DFT results

When TiSiC2 [Pmn21, #31] is calculated with PET-OMAD-S (machine-learned potential), the bulk modulus is 171 GPa. When Mo3TiV2C6 (molybdenum titanium vanadium carbide) [P3m1, #156] is calculated with PBEsol, the bulk modulus is 331 GPa. When Ca2MgAl2Se6 [P1] is calculated with PET-OMat-S (machine-learned potential), the bulk modulus is 26 GPa. In the lab, CdSe (P63mc) shows a bulk modulus of 53.4 GPa. We ran PBEsol on zincblende CdSe [F-43m, #216] and found that its bulk modulus is 52 GPa. When intermetallic TiPt2Cu [I4/mmm, #139] is calculated with PET-OMAD-S (machine-learned potential), the bulk modulus is 211 GPa. When intermetallic HfIn2Zn [I-4m2, #119] is calculated with HISS, the bulk modulus is 91 GPa. When LiZrIrSn [F-43m] is calculated with HSE06, the bulk modulus is 156 GPa. We ran PET-MAD-S 1.6+D3(BJ) (machine-learned potential) on In4BAs2PSb2 [Cm, #8] and found that its bulk modulus is 61 GPa. When ScZnAlO4 (scandium zinc aluminum oxide) [R3m, #160] is calculated with PBEsol, the bulk modulus is 187 GPa. We ran MACE-MPA-0+D3(BJ) (machine-learned potential) on Zn4CdS2Te3 [R3m, #160] and found that its bulk modulus is 52 GPa. When Li12Bi3Sb (lithium bismuth antimonide) [Pm-3m, #221] is calculated with PBEsol, the bulk modulus is 31 GPa. When Hf2WC3 (hafnium tungsten carbide) [P-3m1, #164] is calculated with PBEsol, the bulk modulus is 295 GPa. When Ba2Cl5 [Ibam] is calculated with PBEsol, the bulk modulus is 36 GPa. When BiCaS2Br [C2/m, #12] is calculated with rev-vdW-DF2, the bulk modulus is 35 GPa. When intermetallic Ta2Mo3Ni [R-3m, #166] is calculated with PBEsol, the bulk modulus is 245 GPa. When Al2InNAs2 [Immm, #71] is calculated with PET-OMAD-S (machine-learned potential), the bulk modulus is 99 GPa. We ran PBEsol on FeCo5Te6 (iron cobalt telluride) [R-3, #148] and found that its bulk modulus is 137 GPa. We ran HISS+SOC on intermetallic MgPd2Cu [Fm-3m, #225] and found that its bulk modulus is 123 GPa. When intermetallic Zr2Co2Ag [Immm, #71] is calculated with PBEsol, the bulk modulus is 154 GPa. When MnZn3O4 (manganese zinc oxide) [P-43m, #215] is calculated with PBEsol, the bulk modulus is 140 GPa. We ran SevenNet-0 (machine-learned potential) on BeZn3N2O [P4/mmm, #123] and found that its bulk modulus is 148 GPa. We ran PBEsol on BeMg2CdTe4 (beryllium magnesium cadmium telluride) [P-42m, #111] and found that its bulk modulus is 42 GPa. We ran PBEsol on Zn3Hg2S2Te3 [R3m, #160] and found that its bulk modulus is 52 GPa. When intermetallic Ir2RhCu [I-4m2, #119] is calculated with SevenNet-0 (machine-learned potential), the bulk modulus is 275 GPa.